NiC2N2SeS (Cm), uniaxial strain ε = -1.5% along [010]
functional: r²SCAN+rVV10
cell volume per atom: 16.3 A^3/atom

zinc-blende AlAs (F-43m), -2% biaxial strain in the (111) plane
functional: r²SCAN+D4
cell volume per atom: 22.0 A^3/atom
observed: unstrained AlAs (F-43m): volume 22.67 Å³/atom (diffraction)

In2Al2P3As (P3m1)
functional: r2SCAN
cell volume per atom: 23.6 A^3/atom

Ti3Ni (P4/mmm)
functional: PBEsol
cell volume per atom: 14.7 A^3/atom

CaCd2Zn2Te5 (R3m)
functional: HSE06
cell volume per atom: 34.3 A^3/atom

Ge2Si (P-3m1)
functional: r2SCAN
cell volume per atom: 21.8 A^3/atom

carbon subsulfide (Cmce)
functional: rVV10
cell volume per atom: 20.3 A^3/atom

Ti2Ta3N5 (P-6m2)
functional: PBEsol
cell volume per atom: 10.2 A^3/atom

SnGe2Si2 (Imm2)
functional: HSE06
cell volume per atom: 23.9 A^3/atom

AlIn2Zr3 (P4/mmm)
functional: HSE06
cell volume per atom: 20.9 A^3/atom

HfNbV4 (F-43m)
functional: LDA
cell volume per atom: 14.8 A^3/atom

MoNi4 (I4/m)
functional: optB88-vdW
cell volume per atom: 11.6 A^3/atom
observed: volume 11.66 Å³/atom (diffraction)

PdNb3 (P4/mmm)
functional: TPSS
cell volume per atom: 17.1 A^3/atom

V2S3 (R-3c), at 4 GPa
functional: r2SCAN
cell volume per atom: 15.1 A^3/atom

YBa3 (P4/mmm)
functional: WC
remark: doubtful: it relaxed to a cell whose proportions differ from the given one's by over 8%
cell volume per atom: 45.1 A^3/atom

Ag2AuIn (F-43m)
functional: r2SCAN
cell volume per atom: 18.4 A^3/atom

Fe2Rh (Fd-3m)
functional: PBEsol
cell volume per atom: 11.7 A^3/atom

ZnCoRhNb (I-4m2), 20 GPa
functional: BEEF-vdW
cell volume per atom: 12.9 A^3/atom

thortveitite-type scandium pyrogermanate, biaxially strained by -0.75% in the (100) plane
functional: HSE06
cell volume per atom: 12.4 A^3/atom

GaNiTi (I4mm)
functional: LDA
cell volume per atom: 12.9 A^3/atom
observed: GaNiTi (P-62m): volume 14.08 Å³/atom (diffraction)

In3Sc2Sr (P4/mmm)
functional: r²SCAN+SOC
cell volume per atom: 25.6 A^3/atom

PbSnSr2O6 (Cm)
functional: r2SCAN
cell volume per atom: 15.7 A^3/atom

CuNi4Sc (F-43m)
functional: SevenNet-0 (machine-learned potential)
cell volume per atom: 12.7 A^3/atom

Ga3AsSb2 (P63mc)
functional: LDA
cell volume per atom: 25.9 A^3/atom

palladium diantimonide (Pnnm), uniaxial strain ε = +1.2% along [010]
functional: WC
cell volume per atom: 24.0 A^3/atom
observed: unstrained PdSb2 (Pa-3): volume 22.45 Å³/atom (diffraction)

NaGaSe2 (I-42d)
functional: PET-OMat-S+D3(BJ) (machine-learned potential)
cell volume per atom: 25.7 A^3/atom

TlHBr (Immm)
functional: PET-OMat-S (machine-learned potential)
cell volume per atom: 36.0 A^3/atom

MgZn2Rh4Ti (P4/mmm)
functional: r2SCAN
cell volume per atom: 13.9 A^3/atom

BiCa3BaTe2Br (Immm)
functional: PET-OMat-S (machine-learned potential)
cell volume per atom: 36.1 A^3/atom

CuNi4Ta (F-43m)
functional: optB86b-vdW
cell volume per atom: 11.9 A^3/atom

LuHBr2 (P63/mmc)
functional: rVV10
cell volume per atom: 21.4 A^3/atom

ZrZnN2 (I-42d)
functional: PET-OMat-S (machine-learned potential)
cell volume per atom: 14.0 A^3/atom